First-principles data

At the DFT-PBEsol level, PtNiSi$_{2}$ [P4mm, No. 99] (+3% uniaxial strain along [100]) shows a density of states within about 0.2 eV of the Fermi level of 0.272 states/eV per atom, a mean Fermi velocity of 5.523 10⁵ m/s, an energy relative to the unstrained cell of 2.194 meV/atom and a uniaxial stress, positive in tension of 1.991 GPa.
According to GW (G0W0@PBE), TiSnS$_{4}$ [P$\bar{3}$m1, No. 164] has a calculated band gap of 1.12 eV.
According to PET-OMat-S (machine-learned potential), Ga5N2As3 [C2] (-2% biaxial strain in the (100) plane) has an energy relative to the unstrained cell of 7.785 meV/atom and a mean in-plane stress, positive in tension of -3.531 GPa.
At the rev-vdW-DF2 level, AlB3N4 [Pm] (-1% uniaxial strain along [100]) shows a calculated band gap of 2.70 eV.
At the HSEsol level, HfSSe [P3m1, No. 156] (P3m1 order with 50% unlike pairs) (remark: doubtful: it includes the strain energy of another functional's geometry) shows an energy relative to the P3m1 order with 38% unlike pairs of -2.143 meV/atom.
According to SevenNet-0 (machine-learned potential), MgZn$_{5}$O$_{6}$ [R3, No. 146] has a lowest optical phonon at the zone centre (negative if imaginary) of 101.5 cm⁻¹.
According to GFN1-xTB (tight binding), anatase TiO2 [I41/amd] (-2.4% biaxial strain in the (001) plane) has a volume of 10.1 Å³ per atom. Experimentally, unstrained TiO2 (I41/amd) has a volume of 12.01 Å³/atom (diffraction).
According to DFT-PBE, a two-dimensional structure of KI has an ionization energy of 5.83 eV.
According to DFT-PBE, Li$_{2}$PbSn [P4/mmm, No. 123] (-1.5% uniaxial strain along [110]) (remark: without LO-TO splitting) has a highest zone-center phonon of 281 cm⁻¹.
At the DFT-r2SCAN level, In$_{6}$PAs$_{5}$ [Cm, No. 8] (-1.5% biaxial strain in the (100) plane) shows a lattice constant a of 18.96 Å, a lattice constant b of 4.234 Å, a lattice constant c of 8.470 Å, a density of 5.483 g/cm³, a mean distance to the nearest neighbour of 2.605 Å and a shortest distance from As to its first shell of neighbours of 2.620 Å.
At the rev-vdW-DF2 level, Ge$_{2}$C$_{3}$ [R3m, No. 160] (-0.75% biaxial strain in the (0001) plane) shows a density of states within about 0.2 eV of the Fermi level of 0.124 states/eV per atom, an energy relative to the unstrained cell of 1.695 meV/atom and a mean in-plane stress, positive in tension of -2.993 GPa.
At the DFT-r2SCAN level, TiWSi$_{4}$ [Amm2, No. 38] (-3.6% biaxial strain in the (001) plane) shows a longest distance from W to its first shell of neighbours of 2.799 Å and a strain normal to the (001) plane of 5.882 %.